DFT results

compound	symmetry	case	observed	method	average volume per atom [Å³/atom]
cubic BST50	Fm3̄m	+1.2% biaxial strain in the (001) plane	-	MACE-MPA-0 (machine-learned potential)	13
antifluorite potassium telluride	-	at 1 GPa	K2Te (Fm-3m) at ambient pressure: volume 46.50 Å³/atom (diffraction)	DFT (PBEsol)	42
InGaAlSb3	P3m1	-	-	DFT (PBE)	32
monoclinic MnSbSe₂I	C2/m	+1.5% biaxial strain in the (001) plane	unstrained MnSbSe2I (C2/m): volume 27.15 Å³/atom (153 K, diffraction)	MACE-MPA-0 (machine-learned potential)	29
hexagonal CoTiSn	P6₃/mmc	-	CoTiSn (F-43m): volume 18.08 Å³/atom (diffraction)	DFT (PBE)	16
rhombohedral SrAl₂TiO₆	R32	at 5 GPa	-	rSCAN	10
rock-salt tin(II) telluride	Fm3̄m	+3% biaxial strain in the (001) plane	unstrained SnTe (Fm-3m): volume 31.55 Å³/atom (diffraction)	r2SCAN meta-GGA	34
Pr4RuFe3Si4	P-4m2	-	-	DFT (PBE)	20